When a (100)-oriented surface of ε-Au<sub>3</sub>In (9.4 Å film) is calculated with PW91 (remark: doubtful: it includes the strain energy of another functional's geometry), the surface energy σ is 0.47 J m-2.

Experiment gives TaC (Fm-3m) a work function of 4.38 eV. When the (110) surface of rock-salt TaC (space group Fm-3m) (9.5 Å film) is calculated with optB88-vdW, the WF is 4.35 eV.

We ran PBEsol on a (11-20)-oriented surface of ZnSiN<sub>2</sub> (zinc silicon nitride) (space group P3m1) (6.1 Å film) and found that its conduction band minimum below the vacuum level is 4.12 eV.

When a (110)-oriented surface of Co<sub>3</sub>Ni (space group P4/mmm) (5.2 Å film) is calculated with MEAM (force field), the surface energy σ is 2.04 J m-2.

When the neutral Ba vacancy in Ba<sub>2</sub>LaTaO<sub>6</sub> (space group R-3) (40-atom cell, from the pure elements) is calculated with r²SCAN, the defect formation energy is 8.88 eV.

We ran HSE06@PBE on an isolated sheet of ordered MoSSe<sub>0.5</sub>Te<sub>0.5</sub> (space group Pm) (2 layers) and found that its calculated smallest direct gap is 1.483 eV.

When HgCdS2 (space group Cm) is calculated with B3LYP, the calculated largest E<sub>g</sub> near the Fermi energy is 1.590 eV and the calculated HOMO-LUMO energy gap ΔE<sub>HL</sub> is 1.590 eV.

We ran PBE on ZrNbF<sub>6</sub> (space group Fm-3m) and found that its lattice constant a is 8.360 Å.

We ran PBEsol on the (111) surface of fluorite-type PtAl2 (space group Fm-3m) (10.2 Å film) and found that its surface energy σ is 1.30 J m-2.

We ran LDA on P on the S site (site 2 of 3) in TiSn<sub>3</sub>S<sub>4</sub>Se<sub>4</sub> (space group Cm) (25% P) and found that its calculated HOMO-LUMO energy gap ΔE<sub>HL</sub> is 0.000 eV.

We ran PBE on the (11-20) surface of In2PSb (space group R3m) (6.7 Å film) and found that its conduction band minimum below the vacuum level is 4.43 eV.

We ran SevenNet-0 (machine-learned potential) on the neutral In vacancy (next to 4 P) in In<sub>3</sub>P<sub>2</sub>As (space group I-4m2) (30-atom cell, from the pure elements) and found that its defect formation energy is 2.55 eV.